DFT results

| crystal | space group | theory | remark | result | experiment |
|---|---|---|---|---|---|
| Nb₂SSe₃ | P3̄m1 | PBE+D3(BJ) | - | mass density 6.121 g/cm3; average nearest-neighbour interatomic distance 2.549 Å; unit-cell parameter a 3.398 Å; unit cell dimension c 24.68 Å; mean distance between the niobium site and the 6 closest atoms 2.562 Å | - |
| Al₈P₃As₅ | Amm2 | r²SCAN | - | mass density 3.234 g/cm3; average nearest-neighbour interatomic distance 2.405 Å; unit-cell parameter a 3.959 Å; b-axis length 15.83 Å; unit cell dimension c 11.20 Å; mean distance between the aluminum site and the 4 closest atoms 2.425 Å | - |
| Cr₃CoPdNi | P4mm | GGA-PBE | doubtful | mass density 8.329 g/cm3; average nearest-neighbour interatomic distance 2.494 Å; unit-cell parameter a 3.068 Å; unit cell dimension c 8.049 Å; mean distance between the Cr site and its first-shell neighbors 2.539 Å | - |
| L12 PtFe3 | Pm-3m | GGA-PBEsol | - | mass density 12.21 g/cm3; average nearest-neighbour interatomic distance 2.593 Å; unit-cell parameter a 3.667 Å; mean distance between the iron site and the 12 closest atoms 2.593 Å | a = 3.75 Å (L12 cubic, 300 K) |
| CdHgS2 | P-4m2 | GGA-PBE | - | mass density 5.916 g/cm3; average nearest-neighbour interatomic distance 2.572 Å; unit-cell parameter a 4.218 Å; unit cell dimension c 5.948 Å; mean distance between the sulfur site and the 4 closest atoms 2.581 Å | - |
| CaMg₂Al₂ | Cm | GGA-PBE | - | mass density 1.935 g/cm3; average nearest-neighbour interatomic distance 2.844 Å; unit-cell parameter a 13.15 Å; b-axis length 4.237 Å; unit cell dimension c 10.09 Å; β (conventional cell) 119.4 deg | - |
| AgLaO₂ | P6₃/mmc | GGA-PBEsol | - | mass density 6.122 g/cm3; average nearest-neighbour interatomic distance 2.115 Å; unit-cell parameter a 3.795 Å; unit cell dimension c 12.12 Å; mean distance between the lanthanum site and the 6 closest atoms 2.416 Å | - |
| MnAl2TiO6 | R3 | GGA-PBEsol | - | mass density 4.393 g/cm3; average nearest-neighbour interatomic distance 1.894 Å; unit-cell parameter a 4.950 Å; unit cell dimension c 13.51 Å; mean distance between the aluminum site and the 6 closest atoms 1.921 Å | - |